Calculated properties

HSE06 run on InGa5N6 (P3m1) finished: theoretical bandgap = 1.9 eV
PBE0+SOC run on InGa4Al2P7 (R3m) finished: theoretical bandgap = 2.6 eV
M06-2X run on PdSe2Br6 (P-1), under 2 GPa finished: theoretical bandgap = 4.5 eV
HSE06 run on Y2MoNbSi2 (P-4m2) finished: theoretical bandgap = 0.0 eV
HSE06 run on B2NAs (P-4m2), -0.8% strain applied along the [001] axis finished: theoretical bandgap = 0.7 eV
evGW0@PBEsol run on Na2PtS2 (Cmc21) finished: theoretical bandgap = 2.4 eV
DD-RSH-CAM run on K2TlAsCl6 (R3), -0.8% biaxial strain in the (11-20) plane finished: theoretical bandgap = 4.1 eV
HSE06 run on MgCdPd3Si (R3m), -1.6% strain applied along the [1-100] axis finished: theoretical bandgap = 0.0 eV
r2SCAN+SOC run on Cu5Sn (R32), on the lattice of Cu5Ge finished: theoretical bandgap = 0.0 eV; vs lab value: unstrained Cu5Sn (phase not stated): band gap 0 eV (metallic, no gap)
HISS run on InHCl (I4/mmm), at 4 GPa finished: theoretical bandgap = 3.1 eV
DD-PBE0 run on geikielite (MgTiO3) (R-3), -1.2% uniaxial strain along [1-100] finished: theoretical bandgap = 5.8 eV; vs lab value: unstrained MgTiO3 (R-3): band gap 3.7 eV (298 K)
HSE06 run on TiRh4 (I4/mmm) finished: theoretical bandgap = 0.0 eV
r2SCAN run on Ba2ScTaO6 (P4/mmm) finished: theoretical bandgap = 3.4 eV; vs lab value: Ba2ScTaO6 (Fm-3m): band gap 4.66 eV (powder, diffuse reflectance)
r2SCAN run on Cd6ZnS7 (R3m) finished: theoretical bandgap = 1.6 eV
HSE06+D3(BJ) run on alpha-As2Te3, -4.5% strain applied along the [001] axis finished: theoretical bandgap = 0.5 eV; vs lab value: unstrained As2Te3 (C2/m): band gap 1.0 eV (298 K)
PBEsol run on Ag2HgSnS3Se (Cm), -1% strain applied along the [010] axis finished: theoretical bandgap = 0.0 eV